Simulation summary

We ran PBE0@PBE on 3C-SiC (space group F-43m) and found that its calculated band gap is 2.89 eV. As measured, it has a band gap of 2.2 eV (3C, bulk). We ran PBEsol+D3(BJ) on MgBe2N2 (space group P-3m1) (under 3 GPa pressure) and found that its calculated band gap is 4.21 eV. When Nb (space group Im-3m) (under 10 GPa pressure) is calculated with DFT-r2SCAN, the calculated band gap is 0.00 eV. In the lab, Nb (Im-3m) at ambient pressure shows a band gap of 0 eV (a metal, no gap). We ran GW (G0W0 from PBEsol) on InAlN2 (space group P3m1) (under biaxial strain of -3.6% in the (10-10) plane) and found that its calculated band gap is 2.04 eV. In the lab, Al0.5In0.5N (alloy, wurtzite, P63mc) shows an optical gap of 2.56 eV (film, sputtered on sapphire, degenerate n-type 10^20-10^21 cm-3, Burstein-Moss shifted). When BAl2As3 (space group P3m1) is calculated with DFT (LDA), the calculated band gap is 0.54 eV. When GaAl2N3 (space group P-3m1) is calculated with PBE0@PBE, the calculated band gap is 4.91 eV. Experimentally, GaAl2N3 (alloy, P63mc) has a band gap of 4.87 eV (film, optical transmittance and reflectance). We ran GW (G0W0 from PBE) on RbO3Br (space group R3m) and found that its calculated band gap is 6.36 eV. When alpha-LiAlO2 (under uniaxial strain of -3% in the [0001] direction) is calculated with r2SCAN+D4, the calculated band gap is 7.49 eV. We ran DFT-PBE on CdBeSSe (space group P3m1) and found that its calculated band gap is 1.95 eV. We ran GW (G0W0 from PBE) on InGaN2 (space group P3m1) (on the lattice of InAlN2) and found that its calculated band gap is 1.15 eV. Measurements on In0.5Ga0.5N (alloy, wurtzite, P63mc) find a band gap of 1.75 eV (film, 295 K, optical absorption). We ran DFT-HSE06 on zinc-blende BeSe (space group F-43m) and found that its calculated band gap is 3.50 eV. When BeSe (F-43m) is measured, the band gap is 4.2 eV. When Na3YLu2S6 (space group C2/m) is calculated with HSE06@PBE, the calculated band gap is 3.30 eV. When antifluorite Mg2Ge (under 4.5 GPa pressure) is calculated with DFT-HSE06 (remark: doubtful: the step to a band edge, which was taken from another method's bands, may not hold here), the calculated band gap is 0.48 eV. In the lab, Mg2Ge (antifluorite, Fm-3m) at ambient pressure shows a band gap of 0.54 eV (298 K). We ran GW (G0W0 from PBE) on CaC2-type BaO2 ([110]–[001] shear strain: +1.5%) and found that its calculated band gap is 3.93 eV. When B4 MgO is calculated with DFT-HSE06, the calculated band gap is 5.09 eV. When MgO (Fm-3m) is measured, the band gap is 7.8 eV (direct). When zinc-blende HfC (space group F-43m) is calculated with HSEsol (remark: doubtful: the step to a band edge, which was taken from another method's bands, may not hold here), the calculated band gap is 0.90 eV. We ran optB88-vdW on TaAl (space group P4/mmm) and found that its calculated band gap is 0.00 eV. Experiment gives TaAl (phase not stated) a band gap of 0 eV (metallic, no gap). We ran TASK on ZnTe (space group F-43m) and found that its calculated band gap is 2.71 eV. In experiments on it, the band gap is 2.25 eV (zinc blende). When MoGeSi (space group P4/nmm) is calculated with WC, the calculated band gap is 0.00 eV. We ran GW (G0W0 from PBE) on CsCl-type LiI and found that its calculated band gap is 3.43 eV. Experiment gives LiI (NaCl structure, Fm-3m) a band gap of 6.1 eV. We ran GW (G0W0 from PBE) on rock-salt AgBr (under 8 GPa pressure) and found that its calculated band gap is 1.71 eV. In experiments on AgBr (Fm-3m) at ambient pressure, the band gap is 2.5 eV (powder, UV-vis diffuse reflectance). When CuBr (space group P63mc) (using the CuCl cell parameters) is calculated with GFN1-xTB (tight binding), the calculated band gap is 2.45 eV. Measurements on unstrained CuBr (zinc blende, F-43m) find a band gap of 3.05 eV (298 K). When MgCdTe2 (space group P3m1) is calculated with HSE06@PBE, the calculated band gap is 2.11 eV. When cubic BAs (space group F-43m) (+2.4% (110) biaxial strain, out-of-plane dimension fixed) is calculated with GW (G0W0 from PBE), the calculated band gap is 1.64 eV. When unstrained BAs (zincblende, F-43m) is measured, the band gap is 1.82 eV.